| formula | space group | case | theory | atomic volume [Å3/atom] | measured |
|---|---|---|---|---|---|
| β-GeTe | - | - | LDA | 25.2 | volume 26.81 Å³/atom (diffraction) |
| In2Ga3AlSb6 | Cm | - | PBEsol | 30.6 | - |
| InAlPAs | P3m1 | - | PET-OMAD-S (machine-learned potential) | 24.1 | - |
| Ti₂SrBaO₆ | I4mm, no. 107 | -2.4% biaxial strain in the (001) plane | MACE-MPA-0 (machine-learned potential) | 12.9 | - |
| CoNiGeSi | Pmm2 | -2.25% uniaxial strain along [100] | PBEsol | 11.8 | - |
| Sn₇Si₅ | P3m1, no. 156 | - | GFN1-xTB (tight binding) | 28.2 | - |
| Co₆WTa | P6̄m2, no. 187 | -3% uniaxial strain along [0001] | PET-OMat-S (machine-learned potential) | 11.6 | - |
| HfGeO₄ | Pmn2₁, no. 31 | +1.6% biaxial strain in the (001) plane | PBEsol | 17.8 | unstrained HfGeO4 (I41/a): volume 10.34 Å³/atom (diffraction) |
| AlGa₂BN₄ | P3m1, no. 156 | - | PET-OMAD-S (machine-learned potential) | 9.8 | - |
| ordered Cd₀.₆₂₅Hg₀.₃₇₅Te | Pm, no. 6 | -1.5% biaxial strain in the (010) plane | PET-OMAD-S (machine-learned potential) | 33.9 | - |
| HgTm | Pm3̄m, no. 221 | - | PBE+D3+U | 25.4 | volume 23.96 Å³/atom (diffraction) |
| brookite (TiO₂) | - | +1.2% biaxial strain in the (001) plane | rigid-ion Morse (force field) | 11.0 | unstrained TiO2 (Pbca): volume 10.72 Å³/atom (diffraction) |